DFT results

Calculations on Ag5PO4Se (P4/nmm) with r2SCAN+D3(BJ)-ATM yield a calculated max. energy gap near EF of 0.608 eV and a calculated occupied-unoccupied gap of 0.608 eV.

Calculations on the point defect Se_Te in Ag2ZnSnS3Te (P1) (1 in 4) with HSE yield a calculated max. energy gap near EF of 0.920 eV and a calculated occupied-unoccupied gap of 0.920 eV.

Calculations on the point defect Rh_Ni in wolframite-type NiMoO4 (1 in 4) with M06-SX (remark: not the ground state) yield a calculated max. energy gap near EF of 2.050 eV, a calculated occupied-unoccupied gap of 0.000 eV, a net spin magnetisation per cell of 5 μ_B and a largest atomic spin magnetic moment of 1.742 μ_B. In the lab, undoped NiMoO4 (P2/c) shows a band gap of 1.7 eV (polycrystal, 295 K, optical reflectance edge).

With HSE, we obtain for N substituting for O in Li6CoO4 (P42/nmc) (1 in 16) a calculated max. energy gap near EF of 2.982 eV, a calculated occupied-unoccupied gap of 2.982 eV, a net spin magnetisation per cell of 13 μ_B and a largest atomic spin magnetic moment of 2.797 μ_B.

Calculations on the point defect Hg_Zn in ordered Cd0.5Zn0.5O (P-4m2) (1 in 8) with LC-ωPBE yield a calculated max. energy gap near EF of 6.378 eV and a calculated occupied-unoccupied gap of 6.378 eV.

With r2SCAN0, we obtain for beta-TeO3 a calculated max. energy gap near EF of 4.390 eV and a calculated occupied-unoccupied gap of 4.390 eV. Experimentally, TeO3 (R-3c) has a band gap of 3.25 eV (VF3-type rhombohedral (phase I, beta-TeO3), powder).

With HSEsol, we obtain for the point defect Vac_S^{0} (site 1 of 2) in Ge7S2Se4Te (Cm) (42-atom cell) a calculated max. energy gap near EF of 0.246 eV and a calculated occupied-unoccupied gap of 0.246 eV.

Calculations on B substituting for C (site 6 of 8) in TiSi7C8 (Cm) (1 in 16) with HISS yield a calculated max. energy gap near EF of 1.881 eV, a calculated occupied-unoccupied gap of 1.881 eV, a net spin magnetisation per cell of 1 μ_B and a largest atomic spin magnetic moment of 0.291 μ_B.

With HSE, we obtain for Bi substituting for Mn in Cd2MnHgTe4 (Pmm2) (1 in 4) (remark: doubtful: the moment doesn't fit the electron count, so bands are partly filled on this k-mesh) a calculated max. energy gap near EF of 1.071 eV, a calculated occupied-unoccupied gap of 0.000 eV, a net spin magnetisation per cell of 5 μ_B and a largest atomic spin magnetic moment of 4.610 μ_B.

Calculations on the point defect Pd_Ca in CaSnO3 (R-3) (1 in 6) with HISS yield a calculated max. energy gap near EF of 4.317 eV, a calculated occupied-unoccupied gap of 4.317 eV, a net spin magnetisation per cell of 2 μ_B and a largest atomic spin magnetic moment of 1.507 μ_B. When undoped CaSnO3 (R-3) is measured, the band gap is 4.4 eV (powder, optical absorption).

With DD-RSH-CAM, we obtain for the point defect N_P^{0} (site 1 of 2) in Ga7N2P2As3 (P1) (28-atom cell) a calculated max. energy gap near EF of 0.692 eV and a calculated occupied-unoccupied gap of 0.692 eV.

With r2SCANh, we obtain for a neutral S vacancy (6-fold site) in Sb2STe2 (Cm) (30-atom cell) (remark: doubtful) a calculated max. energy gap near EF of 0.225 eV and a calculated occupied-unoccupied gap of 0.225 eV.